{"formula": "RbO3 (rubidium ozonide)", "sg": "P2_1/c", "xc": "r2SCAN", "formation energy [eV/atom]": -0.67}
{"formula": "Cu4CdZnSn2S8", "sg": "P-42m", "xc": "r²SCAN+rVV10", "formation energy [eV/atom]": -0.54}
{"formula": "BiLa3O6", "sg": "P2_1/c", "case": "(11-2) facet", "xc": "r2SCAN", "surface energy [J/m2]": 0.66}
{"formula": "CdLa2Ge3", "sg": "Pnma", "case": "gap: HSE06, wavelength: 193, period: 100, width: 30, height: 150", "xc": "PBEsol, with independent particles", "film's refractive index n at 193 nm": 1.06, "film's extinction coefficient k at 193 nm": 2.21}
{"formula": "ZrHf2N4", "sg": "Cmcm", "case": "temperature: 300", "xc": "HSE06", "lattice thermal conductivity along c at 300 K by the Boltzmann equation in HSE06 [W/(m K)]": 8.09}
{"formula": "Bi2TlO6", "sg": "P4_2/mnm", "xc": "HSE06", "magnetic moment [μB/atom]": 0.00}
{"formula": "Re5MoTi4", "sg": "P4/mmm", "xc": "r2SCAN", "magnetic moment [μB/atom]": 0.00}
{"formula": "Mo2Bi2O9", "sg": "Pbcn", "xc": "r²SCANh", "volume [Å³/atom]": 13.6, "experimental value": "Mo2Bi2O9 (P21/c): volume 14.81 Å³/atom (diffraction)"}
{"formula": "AlSc3O6", "sg": "R-3", "xc": "r²SCAN0", "magnetic moment [μB/atom]": 0.00}
{"formula": "Hg3AsF6", "sg": "P-31m", "xc": "r²SCAN+rVV10", "volume [Å³/atom]": 15.9}
{"formula": "ZnLuKTe3", "sg": "Cmcm", "xc": "r²SCAN's bands fitted to HSE06's (with spin-orbit coupling)", "band gap of the bands used, in HSE06 with spin-orbit coupling [eV]": 1.80}
{"formula": "Zn3TeS2", "sg": "Cc", "xc": "HSE06", "computed band gap [eV]": 2.50}
{"formula": "In4Au3K", "sg": "P4/mmm", "case": "(101) facet", "xc": "r²SCAN+rVV10", "surface energy [J/m2]": 0.72}
{"formula": "ReTe2 (rhenium ditelluride)", "sg": "P-1", "xc": "HSE06+D3", "computed least direct gap [eV]": 0.91, "density [g/cm³]": 10.37, "energy above competing phases [meV/atom]": 7, "experimental value": "ReTe2 (orthorhombic, Pbca): density 9.712 g/cm³ (calculated from lattice constants)"}
{"formula": "Ni3S2 (nickel subsulphide)", "sg": "R32", "case": "(01-12) facet, nonmagnetic calculation", "xc": "r2SCAN", "surface energy [J/m2]": 1.00}
{"formula": "AlB2-type vanadium diboride", "xc": "PBEsol", "resistivity at 300 K of a square wire 8 nm wide [μΩ cm]": 13.8}